Compound & Space group & Case & Method & Remark & Result & expt. \\
\hline
Ag$_{6}$InSn & P$\bar{6}$m2, hexagonal & Bi atom occupying a Sn lattice site, sublattice concentration 1/6 & hybrid DFT (HSE06) & - & density of states N(E) averaged over approximately E$_{F}$ ± 0.4 eV 0.252 states/eV per atom & - \\
Ba$_{4}$PoI$_{4}$ & C2/m, monoclinic & Te atom occupying an I lattice site (5-fold site), sublattice concentration 1/12 & DFT (r2SCAN) & - & density of states N(E) averaged over approximately E$_{F}$ ± 0.4 eV 0.444 states/eV per atom & - \\
D019 Fe$_{3}$Ga & P6$_{3}$/mmc, hexagonal & - & rMS-RPBEl & - & density of states N(E) averaged over approximately E$_{F}$ ± 0.4 eV 0.640 states/eV per atom; spin polarization ratio near the Fermi energy -24.68 %; highest spin moment of any atom 2.295 μB & Fe3Ga (Fm-3m): ordered moment 1.7 μB (for Fe) \\
La2TiRh4Si3 & C222 & Zn substituting for Si (4-fold site), 1 in 9 & DFT-PBEsol & - & density of states N(E) averaged over approximately E$_{F}$ ± 0.4 eV 0.705 states/eV per atom & - \\
Mg2Sc2Ag3Zn & P-4m2 & Cd substituting for Mg, 25% Cd & DFT (r2SCAN) & - & density of states N(E) averaged over approximately E$_{F}$ ± 0.4 eV 0.537 states/eV per atom & - \\
Hf3AlN & Cmcm & - & DFT (r2SCAN) & - & density of states N(E) averaged over approximately E$_{F}$ ± 0.4 eV 0.459 states/eV per atom; G$_{VRH}$ 107.7 GPa; Young's modulus E in the Hill approximation 264.7 GPa; VRH Poisson's ratio 0.229; isotropic aggregate V$_{P}$ 5.156 km/s; S-wave velocity of the polycrystalline material 3.058 km/s & Hf3AlN (phase not stated): shear modulus 100 GPa (ceramic), Young's modulus 246 GPa (ceramic) \\
Sr$_{2}$CaZn$_{3}$Sn$_{4}$ & P$\bar{4}$m2, tetragonal & neutral missing Sn atom (site 1 of 3), 30 atoms per supercell & hybrid DFT (HSE06) & - & density of states N(E) averaged over approximately E$_{F}$ ± 0.4 eV 0.218 states/eV per atom & - \\
La$_{3}$Rh$_{2}$ & R$\bar{3}$, rhombohedral & - & DFT (r2SCAN) & - & density of states N(E) averaged over approximately E$_{F}$ ± 0.4 eV 0.788 states/eV per atom & - \\
NbMo$_{2}$Pt$_{4}$Al$_{4}$ & Cm, monoclinic & neutral missing Mo atom (next to 6 Al and 6 Pt), 33 atoms per supercell & hybrid DFT (HSE06) & doubtful: the average over energy may be far from the value at the Fermi level itself, and can even change the other way & density of states N(E) averaged over approximately E$_{F}$ ± 0.4 eV 0.338 states/eV per atom & - \\
SrCa$_{2}$Ga$_{2}$ & I4/mmm, tetragonal & Ba atom occupying a Sr lattice site, sublattice concentration 1/5 & hybrid DFT (HSE06) & - & density of states N(E) averaged over approximately E$_{F}$ ± 0.4 eV 0.642 states/eV per atom & - \\
V$_{2}$RhPt & Cmmm, orthorhombic & - & HSEsol & - & density of states N(E) averaged over approximately E$_{F}$ ± 0.4 eV 0.645 states/eV per atom & - \\
TaMo2B2 & P4/mbm & - & rSCAN & - & density of states N(E) averaged over approximately E$_{F}$ ± 0.4 eV 0.441 states/eV per atom & - \\